{"compound": "CdCN₂", "space_group": "I4̄2d", "method": "GGA-PBEsol", "elastic tensor component C13 [GPa]": 65.31, "elastic tensor component C33 [GPa]": 151.2, "elastic tensor component C44 [GPa]": 13.54, "Poisson's ratio (Voigt–Reuss–Hill average)": 0.392, "aggregate compressional wave velocity VP [km/s]": 4.218, "transverse elastic wave velocity in the polycrystal [km/s]": 1.778}
{"compound": "1T-TiTe₂", "system": "+1% [112̄0] uniaxial strain", "measured": "unstrained TiTe2 (P-3m1): band gap = 0 eV (metallic, no gap)", "method": "HISS", "theoretical band-gap energy [eV]": 0.00}
{"compound": "Ba₃As₂S₈", "space_group": "P3̄m1", "system": "(0001) in-plane biaxial strain of -0.75%", "method": "mBJ", "theoretical band-gap energy [eV]": 2.11}
{"compound": "BeHgZn₂S₃Se", "space_group": "Cm", "method": "PET-OMat-S (machine-learned potential)", "remark": "without LO-TO splitting", "maximum zone-center phonon frequency (no LO-TO splitting) [cm-1]": 489}